Computed values

[r²SCAN] Al4Sc6N3 (space group P4/mmm, No. 123): D_calc = 3.48 g/cm³, formation energy ΔE_cp relative to the most competing phases = 69 meV per atom, cohesion energy = 5.29 eV/atom, density of states at the Fermi energy = 0.28 per eV per atom
[r²SCAN] PtTa7B8 (space group Pmmn, No. 59): atomic volume = 11 Å3/atom
[r²SCAN] Ba2SrIrO6 (space group C2/m): atomic volume = 16 Å3/atom [lab value: Ba2SrIrO6 (R-3m): volume 15.63 Å³/atom (298 K, diffraction)]
[HSE] BiSr2BaBr3 (space group P4/mmm, No. 123): ΔH_f = -1.9 eV/atom
[r²SCAN] Ni6NbZr (space group Pmm2, No. 25): D_calc = 8.94 g/cm³, cohesion energy = 5.32 eV/atom, density of states at the Fermi energy = 0.573 per eV per atom
[r²SCAN] Al4PbO8 (space group C2/m, No. 12): D_calc = 5.19 g/cm³, formation energy ΔE_cp relative to the most competing phases = 69 meV per atom, cohesion energy = 5.77 eV/atom
[DD-r2SCANH with spin-orbit coupling] SiAs2O7 (space group P21, No. 4): E_g^dir − E_g (DD-r2SCANH) = 0.00 eV
[r²SCAN] TiSi2O6 (space group C2, No. 5): E_ST(h⁺) = 0.52 eV, energy of the self-trapped hole level above the valence band maximum = 1.66 eV, O-site self-trapped hole (STH) level above the valence band edge = 1.66 eV
[r²SCAN] scandium borate (010) surface (space group C2/c, No. 15): surface formation energy = 0.9 J m-2
[r²SCAN] Ti3ScC3N (space group P4/nmm, No. 129): bulk modulus = 246 GPa
[r2SCAN+D4] Hf2GeTe2 (space group Pnma, No. 62): elastic shear modulus = 41 GPa, elastic modulus = 105 GPa
[r²SCAN] LaPtAs (space group P63/mmc): D_calc = 10.04 g/cm³, formation energy ΔE_cp relative to the most competing phases = -62 meV per atom, cohesion energy = 5.63 eV/atom, density of states at the Fermi energy = 0.21 per eV per atom
[r²SCAN] CsTi18Mo3C18O6 (space group P-62m), (0001) surface: surface formation energy = 0.3 J m-2
[r2SCAN+rVV10] Ca2YAgTe4 (space group I4/mmm), neutral Te vacancy: M_tot(with vacancy) − M_tot(pristine) = 0.00 μ_B
[r2SCAN+rVV10] Al2Zn2MgTe6 (space group C2, No. 5): atomic volume = 31 Å3/atom
[r²SCAN] Ru2Ti6C5 (space group R-3m, No. 166): total magnetic moment per atom = 0.0 μB/atom
[r2SCAN+rVV10] Al5Ir8MgK2Ge2 (space group I4/mmm, No. 139): elastic shear modulus = 42 GPa, elastic modulus = 101 GPa
[GGA-PBEsol] LiCuZn4 (space group Amm2): elastic shear modulus = 43 GPa, elastic modulus = 112 GPa
[r²SCAN] MgBe2Al2N4 (space group P-3m1): bulk modulus = 197 GPa
[r²SCAN] SnGa2Sr3Ge3O14 (10-10) surface (space group P321, No. 150): VBM depth below vacuum = 6.0 eV
[r²SCAN] Hf2GeSiO8 (space group I-4): atomic volume = 10 Å3/atom
[HSE] LiHf2N3 (space group C2/m): computed minimum direct energy gap = 1.91 eV, computed band gap including spin-orbit coupling = 1.50 eV
[r2SCAN+U+rVV10] MoMn5O13 (space group P-3, No. 147): bulk modulus = 50 GPa
[HSE] Ba3PtO4 (space group Cmm2): computed minimum direct energy gap = 1.66 eV, computed band gap including spin-orbit coupling = 1.52 eV